Relaxed structures from a DFT study of Er on W's site in WO3 (P21/c)

They can include metastable forms and reference structures, such as a clean host or a free molecule. Learned potentials proposed many of the starting structures, and made any amorphous part.

A periodic cell (ErO48W15, charge -1), relaxed in r2SCAN with forces of up to 0.29 eV/Å left:
64
Lattice="0 -10.3897 0 10.5708 0 0.0118 5.0934 -5.1948 7.7434" pbc="T T T"
O 9.284 -1.46 0.026
O 3.699 -6.892 0.135
O 2.648 -10.664 1.391
O 7.699 -5.28 1.512
O 5.261 -10.238 1.599
O 4.99 -4.968 1.602
O 10.279 -4.774 1.607
W 1.283 -3.872 1.64
W 6.62 -9.063 1.655
O 8.024 -10.428 1.849
O 2.359 -5.404 1.821
Er 1.278 -9.097 1.878
O 5.511 -7.553 1.981
W 6.454 -4.005 1.984
O 10.877 -2.161 1.995
W 3.911 -11.716 2.086
O 8.139 -2.776 2.054
O 5.55 -2.357 2.069
O 8.108 -7.855 2.171
O 10.773 -7.235 2.174
W 3.876 -6.566 2.214
W 9.213 -6.404 2.163
O 2.866 -2.84 2.188
W 9.208 -11.79 2.348
O 2.97 -8.039 2.549
O 10.231 -9.902 3.02
O 3.871 -11.266 3.792
O 6.495 -9.37 3.769
O 6.528 -4.248 3.761
O 11.639 -4.098 3.789
O 11.455 -9.948 3.922
O 4.055 -6.106 3.901
O 9.073 -5.973 3.871
O 9.163 -11.866 4.095
O 4.806 -13.21 5.327
O 10.147 -8.027 5.37
O 12.842 -12.792 5.475
W 6.584 -9.106 5.504
O 7.571 -7.586 5.469
O 12.86 -7.64 5.485
W 11.847 -3.914 5.529
O 7.503 -12.831 5.63
O 4.907 -8.098 5.642
W 6.299 -14.148 5.799
W 11.627 -8.951 5.849
O 13.259 -5.062 5.849
O 10.206 -13.314 5.894
O 7.951 -10.278 5.902
O 13.163 -10.225 5.905
O 5.383 -5.498 5.945
W 14.371 -11.58 5.957
O 5.336 -10.609 5.957
W 14.492 -6.567 6.024
W 9.087 -6.377 5.99
O 10.657 -5.443 5.984
O 7.932 -5.006 6.111
W 9.168 -11.809 6.166
O 10.517 -10.649 6.283
O 6.039 -13.958 7.532
O 11.62 -8.704 7.606
O 11.942 -14.053 7.669
O 14.348 -11.968 7.668
O 6.564 -8.818 7.65
O 9.155 -6.939 7.651

A periodic cell (ErO48W15, charge +1), relaxed in r2SCAN with forces of up to 0.66 eV/Å left:
64
Lattice="0 -10.3897 0 10.5708 0 0.0118 5.0934 -5.1948 7.7434" pbc="T T T"
O 9.341 -6.819 0.04
O 9.22 -1.693 0.011
O 4.035 -6.863 0.097
O 1.297 -6.637 1.086
O 2.442 -10.908 1.45
O 10.051 -10.197 1.635
O 7.605 -5.448 1.574
O 5.015 -4.923 1.601
W 6.512 -3.79 1.585
O 7.531 -10.739 1.724
W 6.478 -9.241 1.67
O 2.163 -5.709 1.698
O 10.168 -4.836 1.743
W 11.653 -3.83 1.706
O 4.946 -10.155 1.758
Er 1.346 -9.16 1.821
O 8.202 -8.103 2.09
W 8.983 -6.484 2.127
O 2.883 -3.08 2.139
O 8.114 -2.899 2.091
O 5.519 -2.337 2.123
O 10.806 -2.287 2.149
W 9.149 -11.644 2.197
O 5.708 -7.508 2.219
O 10.928 -7.183 2.153
W 4.148 -6.592 2.246
W 3.776 -1.471 2.157
O 3.122 -8.035 2.334
O 6.525 -4.297 3.714
O 6.56 -9.428 3.812
O 11.794 -4.219 3.799
O 3.74 -11.482 3.881
O 9.119 -11.426 3.936
O 11.802 -9.618 3.887
O 8.998 -6.187 3.863
O 4.072 -6.066 3.934
O 10.226 -8.007 5.437
O 12.945 -7.651 5.435
W 6.449 -3.907 5.402
W 6.519 -9.114 5.538
W 11.748 -8.995 5.541
W 11.789 -3.909 5.535
O 4.958 -13.281 5.589
O 10.229 -13.228 5.583
O 12.899 -12.864 5.608
O 4.976 -8.016 5.568
O 7.629 -7.679 5.593
O 7.586 -12.936 5.695
O 5.325 -10.639 5.93
O 7.919 -10.33 6.048
O 10.601 -5.425 5.953
O 13.226 -5.101 5.995
W 9.201 -11.702 6.116
W 14.383 -11.637 6.059
O 10.609 -10.594 6.111
O 13.231 -10.256 6.113
W 9.106 -6.455 6.051
W 14.493 -6.49 6.067
O 5.38 -5.361 6.208
O 7.888 -5.076 6.16
O 11.687 -8.669 7.6
O 11.653 -14.088 7.69
O 6.375 -8.863 7.699
O 9.206 -6.919 7.732

A periodic cell (ErO48W15, atomic moments summing to 0.8 μB), relaxed in r2SCAN with forces of up to 0.82 eV/Å left:
64
Lattice="0 -10.3897 0 10.5708 0 0.0118 5.0934 -5.1948 7.7434" pbc="T T T"
O 4.117 -1.696 0.031
O 9.205 -1.638 0.046
O 3.779 -6.926 0.07
O 9.391 -6.801 0.099
O 10.376 -9.367 0.329
O 2.673 -10.686 1.539
O 4.931 -5.022 1.541
O 7.657 -5.345 1.586
O 8.067 -10.433 1.744
W 6.599 -9.033 1.708
W 6.407 -4.035 1.67
W 1.287 -3.862 1.692
O 5.291 -10.29 1.754
O 2.331 -5.42 1.768
O 10.272 -4.81 1.773
O 10.826 -2.103 2.013
Er 11.757 -9.308 2.118
O 5.468 -7.583 2.065
W 3.952 -11.728 2.239
O 8.093 -7.879 2.214
W 3.811 -6.591 2.197
O 2.829 -2.845 2.211
W 9.069 -1.508 2.244
W 9.249 -6.436 2.282
O 8.066 -2.925 2.335
O 5.503 -2.458 2.266
O 2.865 -8.059 2.356
O 10.743 -7.374 2.416
O 6.581 -9.371 3.82
O 6.458 -4.385 3.765
O 11.754 -4.098 3.835
O 9.231 -11.44 3.95
O 3.835 -11.309 3.946
O 3.933 -6.17 3.897
O 9.017 -6.003 3.974
O 11.681 -9.807 4.161
W 6.393 -3.854 5.447
O 4.895 -13.239 5.468
O 7.569 -12.886 5.517
W 6.52 -9.052 5.547
O 10.188 -7.989 5.51
O 12.886 -7.668 5.499
O 12.907 -12.791 5.626
O 4.916 -8.069 5.59
O 7.601 -7.598 5.602
W 11.807 -3.842 5.572
O 10.229 -13.203 5.684
W 11.674 -8.989 5.732
O 5.377 -10.613 6.014
O 7.934 -10.273 5.999
O 5.353 -5.487 5.985
O 10.62 -5.371 6.035
O 13.228 -5.082 5.968
W 9.148 -11.692 6.13
W 14.413 -11.579 6.137
W 14.443 -6.512 6.058
W 9.097 -6.366 6.111
O 7.889 -5.013 6.22
O 10.554 -10.597 6.345
O 13.251 -10.217 6.253
O 6.089 -14.042 7.651
O 11.797 -14.013 7.714
O 6.462 -8.802 7.702
O 11.655 -8.639 7.725

A periodic cell (ErO48W15, charge +1), relaxed in r2SCAN with forces of up to 0.46 eV/Å left:
64
Lattice="0 -10.3897 0 10.5708 0 0.0118 5.0934 -5.1948 7.7434" pbc="T T T"
O 3.72 -6.993 0.044
O 6.58 -3.483 0.019
O 2.682 -10.604 1.48
W 6.703 -8.946 1.649
O 7.691 -5.292 1.562
O 4.946 -5.13 1.581
W 1.399 -3.778 1.618
O 5.418 -10.346 1.663
O 8.265 -10.329 1.665
O 2.338 -5.41 1.683
O 10.3 -4.737 1.706
W 9.065 -1.581 1.717
O 10.854 -1.989 1.896
Er 11.601 -9.368 1.951
O 5.333 -7.705 2.009
W 3.712 -6.692 2.042
W 4.052 -11.573 2.113
O 8.005 -7.761 2.149
W 6.347 -4.147 2.079
O 2.821 -2.769 2.121
O 10.639 -7.442 2.202
W 9.306 -6.277 2.172
O 5.426 -2.524 2.182
O 8.021 -2.825 2.335
O 2.682 -8.059 2.407
O 10.009 -9.995 3.687
O 6.635 -9.408 3.739
O 3.898 -11.253 3.834
O 3.918 -6.202 3.824
O 6.405 -4.435 3.847
O 11.768 -4.096 3.751
O 9.461 -11.291 3.862
O 9.131 -5.986 3.893
O 11.432 -9.941 4.117
O 4.886 -13.177 5.42
O 7.599 -12.813 5.409
O 12.905 -12.79 5.507
W 6.629 -9.1 5.467
O 4.949 -8.047 5.497
O 10.186 -8.018 5.52
O 12.846 -7.67 5.454
O 7.623 -7.597 5.483
W 11.868 -3.875 5.488
O 10.221 -13.226 5.643
W 3.922 -6.542 5.709
W 6.409 -14.104 5.826
O 7.972 -10.273 5.949
O 13.235 -5.081 5.893
W 14.419 -11.562 6.008
O 5.357 -10.551 5.958
O 13.188 -10.218 6.015
W 11.676 -8.937 6.012
W 9.13 -6.371 6.028
O 10.644 -5.363 5.991
W 9.204 -11.758 6.087
O 5.281 -5.452 6.056
O 7.915 -5.029 6.091
O 10.541 -10.634 6.392
O 6.266 -13.915 7.571
O 6.509 -8.762 7.625
O 11.856 -13.971 7.654
O 14.419 -11.931 7.722
O 14.168 -6.984 7.651
O 9.189 -6.859 7.708

A periodic cell (ErO48W15, charge +1), relaxed in r2SCAN with forces of up to 0.30 eV/Å left:
64
Lattice="0 -10.3897 0 10.5708 0 0.0118 5.0934 -5.1948 7.7434" pbc="T T T"
O 9.986 -8.482 0.039
O 3.796 -6.922 0.103
O 4.075 -1.74 0.091
O 9.162 -1.658 0.08
O 7.71 -5.365 1.548
O 2.725 -10.576 1.552
O 4.967 -5.102 1.588
O 5.406 -10.393 1.741
W 6.681 -9.089 1.735
O 10.273 -4.845 1.739
W 6.416 -4.063 1.668
W 1.305 -3.917 1.71
O 8.249 -10.362 1.803
O 2.37 -5.382 1.817
Er 11.652 -9.231 1.914
O 10.825 -2.1 2.011
W 3.947 -11.738 2.137
O 5.42 -7.712 2.083
W 3.861 -6.665 2.23
O 2.737 -8.013 2.334
O 8.037 -7.818 2.284
O 8.027 -2.926 2.324
O 2.793 -2.773 2.27
O 5.457 -2.528 2.279
W 9.097 -1.547 2.292
W 9.211 -6.38 2.377
O 10.663 -7.386 2.471
O 6.504 -4.436 3.808
O 11.691 -4.118 3.844
O 3.84 -11.251 3.932
O 6.59 -9.416 3.855
O 3.991 -6.26 3.932
O 9.244 -11.529 4.006
O 11.678 -9.708 4.044
O 9.018 -5.914 4.053
O 4.904 -13.218 5.275
O 7.605 -12.911 5.524
O 10.181 -7.965 5.519
O 12.908 -7.73 5.547
W 6.376 -3.845 5.471
O 12.925 -12.841 5.575
W 6.616 -9.077 5.579
O 7.629 -7.584 5.576
W 11.856 -3.908 5.584
W 11.629 -9.009 5.672
O 4.971 -8.074 5.673
O 10.258 -13.249 5.781
W 3.859 -11.546 5.816
O 13.199 -5.148 5.923
O 5.366 -10.61 6.031
O 7.948 -10.288 6.026
W 9.178 -11.777 6.146
W 14.477 -6.586 6.098
O 5.293 -5.423 6.103
O 10.601 -5.383 6.119
W 9.077 -6.345 6.166
O 10.553 -10.612 6.278
O 13.24 -10.302 6.256
O 7.86 -5.025 6.323
O 5.945 -13.721 7.554
O 11.897 -14.056 7.747
O 14.628 -12.321 7.719
O 6.523 -8.817 7.729
O 11.618 -8.7 7.725

A periodic cell (ErO48W15, charge +1), relaxed in r2SCAN with forces of up to 0.54 eV/Å left:
64
Lattice="0 -10.3897 0 10.5708 0 0.0118 5.0934 -5.1948 7.7434" pbc="T T T"
O 6.598 -3.468 0.016
O 3.727 -6.976 0.055
O 2.671 -10.627 1.461
W 6.632 -8.998 1.63
O 7.683 -5.283 1.563
O 4.926 -5.074 1.583
W 1.344 -3.842 1.608
O 8.175 -10.376 1.676
O 5.35 -10.312 1.658
O 2.331 -5.437 1.707
O 10.297 -4.772 1.692
W 9.087 -1.569 1.808
Er 11.665 -9.302 1.933
O 10.871 -2.044 1.891
O 5.382 -7.642 2
W 3.977 -11.665 2.111
O 8.033 -7.809 2.12
W 3.75 -6.658 2.128
W 6.351 -4.126 2.068
O 2.842 -2.82 2.111
O 10.687 -7.402 2.212
W 9.251 -6.364 2.171
O 5.498 -2.463 2.17
O 2.759 -8.071 2.435
O 8.083 -2.853 2.378
O 10.04 -9.967 3.627
O 6.604 -9.379 3.733
O 11.76 -4.09 3.747
O 3.86 -11.292 3.825
O 9.49 -11.264 3.808
O 6.402 -4.418 3.839
O 3.947 -6.181 3.858
O 9.094 -6.02 3.886
O 11.452 -9.921 4.09
O 4.886 -13.178 5.413
O 7.609 -12.801 5.388
O 12.9 -12.795 5.514
W 6.606 -9.094 5.463
O 4.942 -8.032 5.516
O 10.184 -8.023 5.512
O 12.854 -7.66 5.469
O 7.613 -7.597 5.496
W 11.841 -3.868 5.484
O 10.216 -13.207 5.625
W 6.42 -14.087 5.808
W 3.919 -6.526 5.822
O 5.349 -10.556 5.929
O 7.971 -10.276 5.911
O 13.233 -5.082 5.887
W 14.408 -11.568 6.002
O 13.186 -10.22 6.006
W 11.679 -8.927 6.008
W 9.12 -6.375 6.019
O 10.637 -5.367 5.957
W 9.194 -11.741 6.124
O 5.29 -5.436 6.087
O 7.919 -5.024 6.086
O 10.545 -10.619 6.392
O 11.825 -13.999 7.637
O 6.293 -13.88 7.555
O 6.5 -8.808 7.616
O 14.421 -11.936 7.715
O 9.199 -6.864 7.699
O 14.195 -6.95 7.695

A periodic cell (ErO120W39, charge -3), relaxed in r2SCAN with forces of up to 0.18 eV/Å left:
160
Lattice="5.0934 -10.3897 7.7434 -10.3788 -5.1948 -7.7494 5.4774 -10.3897 -7.7316" pbc="T T T"
Er -3.66 -14.337 -13.748
O -1.048 -16.592 -11.557
O -3.717 -14.725 -11.478
O -6.455 -11.293 -11.535
O -2.589 -18.01 -9.952
W 1.536 -14.199 -9.961
O 0.012 -18.425 -9.923
O -5.286 -13.193 -9.888
O 0.002 -13.211 -9.924
O -2.584 -12.801 -9.916
W -3.752 -14.196 -9.815
O 0.462 -15.82 -9.453
W -1.065 -22.007 -9.413
O -2.238 -20.599 -9.396
W -1.065 -16.805 -9.417
W -6.374 -11.611 -9.401
W -1.066 -11.602 -9.405
O -4.849 -10.608 -9.447
O 0.466 -10.607 -9.384
O -7.543 -10.208 -9.374
O -2.225 -10.212 -9.447
O -4.849 -15.809 -9.306
O -2.215 -15.412 -9.34
O 1.526 -19.186 -7.79
O 1.502 -13.985 -7.824
O -3.778 -8.789 -7.838
O -6.351 -6.912 -7.751
O -1.1 -22.443 -7.712
O -1.088 -17.258 -7.714
O -3.769 -13.947 -7.684
O 4.135 -12.092 -7.728
O -6.418 -12.041 -7.697
O -1.154 -12.014 -7.701
O -7.886 -5.646 -6.17
O -0.116 -20.527 -6.067
W 1.443 -19.6 -6.08
O -2.658 -15.803 -6.061
O 2.584 -15.805 -6.06
O -0.072 -15.386 -6.057
O 5.186 -15.38 -6.065
W 1.48 -14.328 -6.096
O -5.386 -10.186 -6.107
O 4.914 -10.24 -6.119
O -0.138 -10.125 -6.092
W 1.439 -9.208 -6.079
W -3.886 -9.139 -6.113
O 2.609 -21.004 -6.034
O 2.463 -10.675 -5.999
O -2.701 -10.574 -6.033
O -5.333 -5.016 -6.049
W -3.837 -14.429 -5.938
O -2.298 -18.372 -5.583
O 2.986 -18.403 -5.553
O 0.409 -17.982 -5.563
W -1.115 -16.964 -5.557
O 2.934 -13.22 -5.594
O 0.335 -12.77 -5.624
O -2.291 -7.995 -5.58
O -4.859 -7.6 -5.618
O 0.376 -7.556 -5.578
W -1.218 -22.14 -5.491
W 4.099 -16.972 -5.542
O -2.321 -13.152 -5.497
O -4.949 -12.767 -5.514
O 5.667 -12.808 -5.528
W -6.449 -11.768 -5.534
W -1.194 -11.742 -5.537
W 4.171 -11.746 -5.523
O -7.529 -8.159 -5.503
O 2.957 -8.002 -5.547
W -6.54 -6.62 -5.549
W -1.16 -6.587 -5.541
O 3.174 -23.579 -5.409
O 0.334 -22.966 -5.408
O -3.88 -14.642 -3.952
O 1.42 -19.846 -3.933
O 6.675 -14.669 -3.902
O 1.385 -14.617 -3.929
O -3.894 -9.431 -3.931
O 1.365 -9.411 -3.916
O -3.901 -4.229 -3.938
O 4.172 -21.681 -3.8
O -1.186 -16.584 -3.842
O 4.071 -16.574 -3.826
O 4.08 -11.398 -3.788
O -6.553 -11.272 -3.847
O -1.133 -11.305 -3.831
O -1.214 -6.185 -3.822
O -5.506 -13.154 -2.352
O -2.73 -12.754 -2.371
O -0.174 -18.42 -2.254
W 1.342 -19.407 -2.228
W 6.643 -19.414 -2.194
O 5.103 -18.416 -2.161
O -2.776 -18.016 -2.215
O 2.504 -18.009 -2.206
O 7.777 -17.993 -2.19
W 1.344 -14.219 -2.218
W 6.641 -14.22 -2.202
O -0.176 -13.21 -2.18
O 5.11 -13.215 -2.178
O 2.5 -12.825 -2.191
W -3.94 -9.019 -2.226
W 1.341 -9.023 -2.202
O -0.185 -8.018 -2.163
O -2.787 -7.612 -2.208
O 2.497 -7.616 -2.189
W 1.355 -3.823 -2.217
O -0.181 -2.831 -2.219
O -2.792 -2.422 -2.237
W -3.941 -14.101 -2.122
O 8.145 -20.611 -1.699
W -1.253 -16.804 -1.693
W 4.029 -16.816 -1.671
O -5.038 -15.804 -1.728
O 0.292 -15.824 -1.703
O 5.552 -15.814 -1.673
O -2.392 -15.422 -1.738
O 2.876 -15.415 -1.713
W -1.262 -11.612 -1.686
W 4.027 -11.624 -1.658
O -5.021 -10.612 -1.695
O 0.273 -10.601 -1.652
O -2.415 -10.208 -1.705
O 2.859 -10.224 -1.71
W -1.268 -6.415 -1.681
O 0.256 -5.415 -1.687
O -2.425 -5.015 -1.711
O -3.948 -13.848 -0.338
O 1.317 -13.995 -0.066
O 6.571 -13.92 -0.063
O 1.373 -8.736 -0.057
O 6.637 -19.175 -0.046
O 3.955 -17.209 0.041
O 3.914 -12.06 0.046
O -1.352 -12.038 0.018
O -1.339 -6.827 0.028
O 1.302 -3.549 -0.042
O 7.671 -15.749 1.617
W 6.534 -14.34 1.646
O -0.259 -10.122 1.612
W 1.268 -9.152 1.649
O 2.358 -5.451 1.626
O 2.431 -15.773 1.688
O 5.015 -15.352 1.687
W 1.24 -14.387 1.653
O 2.402 -10.583 1.691
O 4.997 -10.202 1.671
W 1.255 -4.011 1.655
O 0.282 -12.713 2.129
O 2.806 -13.211 2.202
O 5.471 -12.755 2.192
W -1.296 -11.761 2.229
W 3.913 -11.785 2.202
O 2.779 -7.989 2.229
O 0.176 -7.56 2.151
O 6.518 -14.637 3.822
O 1.189 -9.425 3.824
O 3.857 -11.367 3.908
W 3.853 -11.615 6.058

A periodic cell (ErO120W39, charge -1), relaxed in r2SCAN with forces of up to 0.12 eV/Å left:
160
Lattice="5.0934 -10.3897 7.7434 -10.3788 -5.1948 -7.7494 5.4774 -10.3897 -7.7316" pbc="T T T"
Er -3.562 -14.278 -13.606
O -5.18 -15.12 -12.464
O -1.008 -16.614 -11.574
O -3.978 -15.086 -11.554
O -6.36 -11.203 -11.525
O -2.585 -18.03 -9.956
O -5.29 -13.198 -9.974
O -2.585 -12.846 -10.008
O 0.044 -18.406 -9.897
W 1.58 -14.181 -9.898
O 0.036 -13.192 -9.903
W -3.781 -14.149 -9.605
W -1.052 -16.801 -9.46
O -2.257 -15.436 -9.548
O -2.222 -10.235 -9.493
W -1.048 -21.985 -9.419
O -2.219 -20.603 -9.419
O 0.453 -15.784 -9.447
W -6.348 -11.575 -9.422
W -1.025 -11.601 -9.427
O -4.816 -10.603 -9.415
O -7.521 -10.184 -9.371
O -4.892 -15.84 -9.253
O 0.488 -10.595 -9.346
O 1.622 -19.169 -7.795
O 1.52 -14.025 -7.786
O -3.771 -13.945 -7.822
O -3.703 -8.774 -7.835
O -1.089 -22.421 -7.722
O -1.142 -17.185 -7.739
O -6.413 -12.04 -7.725
O -1.152 -12.014 -7.725
O -6.343 -6.896 -7.748
O 4.374 -11.748 -7.589
O -7.887 -5.649 -6.192
O -0.091 -20.449 -6.123
W 1.493 -19.564 -6.089
O -2.666 -15.776 -6.103
O -0.078 -15.366 -6.067
W 1.418 -14.354 -6.057
O -5.311 -10.192 -6.141
O 0.127 -10.233 -6.091
W -3.855 -9.105 -6.114
O 2.627 -20.999 -5.999
O 2.612 -15.765 -5.965
O 5.202 -15.336 -6.048
O -2.57 -10.52 -6.026
W 1.529 -9.101 -6.044
O -5.333 -4.995 -5.985
O 2.902 -10.431 -5.914
W -3.852 -14.45 -5.756
O 3.038 -13.165 -5.669
O -4.828 -7.585 -5.659
O -2.291 -18.375 -5.554
O 0.417 -17.935 -5.613
W -1.138 -16.989 -5.572
O -2.275 -13.157 -5.57
O -4.901 -12.756 -5.609
O 0.406 -12.773 -5.625
W -6.434 -11.751 -5.564
W -1.177 -11.735 -5.557
O 0.414 -7.587 -5.622
W -6.535 -6.618 -5.567
O 0.415 -22.865 -5.46
W -1.145 -22.047 -5.483
O 3.007 -18.376 -5.508
W 4.13 -16.947 -5.506
O 5.736 -12.684 -5.502
O -7.496 -8.157 -5.468
O -2.261 -7.998 -5.517
O 3.013 -7.887 -5.486
W -1.164 -6.572 -5.524
O 3.243 -23.577 -5.297
W 4.124 -11.787 -5.347
O -3.834 -14.635 -3.98
O 1.393 -19.818 -3.947
O -1.195 -16.573 -3.864
O 6.62 -14.638 -3.88
O 1.43 -14.528 -3.915
O -6.466 -11.292 -3.869
O -3.896 -9.426 -3.945
O 1.419 -9.412 -3.893
O -3.854 -4.15 -3.885
O 4.249 -21.639 -3.798
O 4.142 -16.569 -3.789
O -1.114 -11.358 -3.841
O -1.111 -6.204 -3.807
O 3.884 -11.74 -3.618
O -5.47 -13.175 -2.335
O -2.747 -12.765 -2.312
W 1.37 -19.398 -2.238
W 6.671 -19.395 -2.187
O -0.168 -18.424 -2.224
O -2.785 -18.003 -2.212
O 2.532 -18.012 -2.232
O 7.81 -17.985 -2.219
W 1.327 -14.231 -2.175
W 6.633 -14.213 -2.172
W -3.906 -9.019 -2.239
W 1.402 -9.008 -2.183
O -2.745 -7.618 -2.236
O 2.517 -7.588 -2.217
W 1.349 -3.819 -2.178
O 5.133 -18.418 -2.101
O -0.214 -13.246 -2.136
O -0.153 -8.037 -2.112
O -0.188 -2.822 -2.093
O -2.742 -2.398 -2.051
W -3.928 -14.088 -1.982
O 5.087 -13.254 -2.047
O 2.423 -12.834 -1.983
O -4.964 -15.798 -1.837
O 8.191 -20.581 -1.691
W -1.252 -16.822 -1.696
O 0.298 -15.853 -1.725
O -2.378 -15.406 -1.723
O 2.885 -15.423 -1.713
W -1.22 -11.607 -1.664
O -4.995 -10.599 -1.689
O -2.391 -10.214 -1.745
O 2.866 -10.225 -1.654
O -2.402 -5.037 -1.721
W 4.045 -16.808 -1.64
O 5.575 -15.827 -1.609
O 0.291 -10.615 -1.635
W -1.238 -6.435 -1.649
O 0.277 -5.417 -1.632
W 4.013 -11.653 -1.547
O -4.025 -13.872 -0.239
O 6.755 -19.152 -0.018
O 1.312 -14.088 -0.02
O 6.609 -13.914 -0.034
O -1.366 -12.021 0.045
O 1.42 -8.729 -0.038
O 1.342 -3.527 -0.002
O 3.925 -17.213 0.068
O -1.352 -6.816 0.061
O 3.903 -12.078 0.158
O -0.239 -10.107 1.609
O 7.692 -15.712 1.655
O 5.018 -15.363 1.673
W 1.238 -14.378 1.708
W 6.519 -14.339 1.666
O 2.42 -10.573 1.747
O 5.011 -10.182 1.683
W 1.291 -9.138 1.667
O 2.39 -5.412 1.67
W 1.262 -3.967 1.697
O 2.438 -15.792 1.794
O 0.316 -12.69 2.107
O 0.207 -7.536 2.149
O 5.494 -12.743 2.225
W -1.264 -11.729 2.238
O 2.816 -7.977 2.24
O 2.825 -13.23 2.253
W 3.909 -11.803 2.25
O 1.184 -9.406 3.833
O 6.469 -14.619 3.859
O 3.867 -11.386 3.955
W 3.906 -11.568 6.133

A periodic cell (ErO120W39, charge +1), relaxed in r2SCAN with forces of up to 0.18 eV/Å left:
160
Lattice="5.0934 -10.3897 7.7434 -10.3788 -5.1948 -7.7494 5.4774 -10.3897 -7.7316" pbc="T T T"
Er -3.596 -14.362 -13.693
O -1.073 -16.558 -11.582
O -3.757 -14.709 -11.616
O -6.356 -11.359 -11.595
W 1.54 -14.188 -9.965
O -2.569 -12.797 -10.014
O 0.019 -18.382 -9.911
O -2.58 -17.99 -9.936
W -3.745 -14.174 -9.939
O -5.271 -13.17 -9.948
O 0.029 -13.178 -9.937
O 0.461 -15.777 -9.473
O -4.839 -10.575 -9.483
O -7.52 -10.187 -9.451
O -2.238 -10.197 -9.484
W -1.07 -21.978 -9.403
O -2.226 -20.594 -9.436
W -1.069 -16.774 -9.43
O -4.841 -15.758 -9.364
O -2.235 -15.377 -9.423
W -6.357 -11.584 -9.424
W -1.065 -11.575 -9.43
O 1.474 -19.149 -7.764
O 1.523 -13.962 -7.804
O -3.785 -13.845 -7.847
O -3.803 -8.78 -7.834
O -1.125 -22.336 -7.672
O -1.116 -17.152 -7.714
O 4.109 -12.076 -7.714
O -6.412 -11.986 -7.716
O -1.167 -11.98 -7.726
O -6.301 -6.917 -7.746
O 1.464 -22.174 -6.673
O -7.825 -5.596 -6.275
O 4.969 -10.21 -6.181
O 2.348 -21.243 -6.052
O -2.747 -15.72 -6.101
W 1.48 -14.277 -6.078
W -3.954 -14.204 -6.141
O -5.386 -10.16 -6.065
W 1.423 -9.19 -6.073
W -3.886 -9.124 -6.106
O -0.21 -20.368 -6.023
W 1.252 -19.322 -6.027
O 2.569 -15.803 -6.032
O 5.19 -15.369 -6.041
O -0.089 -15.311 -6.037
O -2.703 -10.557 -6.034
O 2.482 -10.646 -6.01
O -0.135 -10.12 -6.042
O -5.291 -4.989 -6.047
O 0.569 -22.715 -5.643
W -1.38 -21.998 -5.588
O 3.022 -18.475 -5.599
O -2.272 -18.332 -5.603
O 0.388 -17.808 -5.578
W 4.045 -16.953 -5.558
W -1.314 -16.754 -5.575
O -2.331 -13.177 -5.587
O 2.95 -13.189 -5.58
O -4.915 -12.703 -5.602
O 0.334 -12.728 -5.616
W -6.548 -11.699 -5.555
O -2.257 -7.985 -5.594
O 3.068 -8.013 -5.589
O -4.853 -7.569 -5.604
O 0.445 -7.518 -5.571
W -6.52 -6.609 -5.56
O 5.659 -12.765 -5.545
W -1.218 -11.738 -5.537
W 4.144 -11.675 -5.532
O -7.547 -8.114 -5.53
W -1.129 -6.588 -5.538
O 3.287 -23.648 -5.446
O 1.417 -19.765 -3.959
O -3.907 -14.638 -4.011
O 1.39 -14.574 -3.918
O 6.671 -14.61 -3.906
O -3.874 -9.384 -3.922
O 1.397 -9.375 -3.927
O -3.855 -4.209 -3.938
O 4.164 -21.67 -3.827
O 4.03 -16.595 -3.841
O -1.318 -16.458 -3.844
O -6.513 -11.381 -3.828
O -1.263 -11.408 -3.808
O 4.09 -11.317 -3.809
O -1.203 -6.185 -3.825
O -0.172 -18.352 -2.273
W -3.936 -14.285 -2.315
W 1.344 -19.373 -2.233
W 6.631 -19.386 -2.198
O 5.119 -18.375 -2.167
O -2.775 -17.979 -2.181
O 2.512 -17.992 -2.172
O 7.823 -18.008 -2.169
W 1.354 -14.172 -2.211
W 6.625 -14.176 -2.206
O -0.182 -13.185 -2.163
O 5.112 -13.167 -2.177
O 2.512 -12.782 -2.197
W -3.938 -8.994 -2.216
W 1.348 -8.984 -2.215
O -0.175 -7.991 -2.167
O -2.767 -7.608 -2.168
O 2.504 -7.589 -2.19
W 1.35 -3.79 -2.217
O -0.16 -2.768 -2.197
O -2.761 -2.395 -2.226
O -5.408 -13.234 -2.067
O -2.801 -12.886 -2.052
O 5.561 -20.974 -1.664
O 8.153 -20.595 -1.681
W -1.251 -16.799 -1.666
W 4.029 -16.78 -1.66
O 0.238 -15.763 -1.706
O 5.545 -15.776 -1.702
O 2.857 -15.399 -1.7
W 4.024 -11.571 -1.656
O -5.025 -10.601 -1.722
O 0.244 -10.585 -1.702
O -2.445 -10.235 -1.676
O 2.849 -10.187 -1.693
W -1.259 -6.387 -1.676
O 0.268 -5.38 -1.71
O -2.416 -4.995 -1.707
O -5.007 -15.749 -1.586
O -2.481 -15.4 -1.569
W -1.258 -11.603 -1.643
O 6.59 -13.919 -0.056
O 1.321 -8.739 -0.051
O 6.608 -19.168 -0.039
O 1.35 -13.957 -0.046
O -1.314 -6.788 0.037
O 1.302 -3.565 -0.034
O 4.004 -17.175 0.05
O -1.27 -11.987 0.083
O 3.923 -11.991 0.05
O -0.338 -10.083 1.63
O 4.984 -10.096 1.6
O 2.482 -15.764 1.675
O 7.614 -15.745 1.722
O 5.037 -15.293 1.712
W 1.292 -14.401 1.659
W 6.439 -14.153 1.677
O 2.356 -10.565 1.723
W 1.18 -9.082 1.661
O 2.358 -5.426 1.703
W 1.198 -3.932 1.677
O 5.496 -12.627 2.125
O 2.872 -13.181 2.234
O 0.387 -12.683 2.201
W -1.191 -11.815 2.228
W 3.819 -11.671 2.196
O 2.804 -7.999 2.177
O 0.188 -7.524 2.15
O 6.505 -14.534 3.808
O 1.188 -9.387 3.818
O 3.915 -11.278 3.907
W 3.815 -11.609 6.087
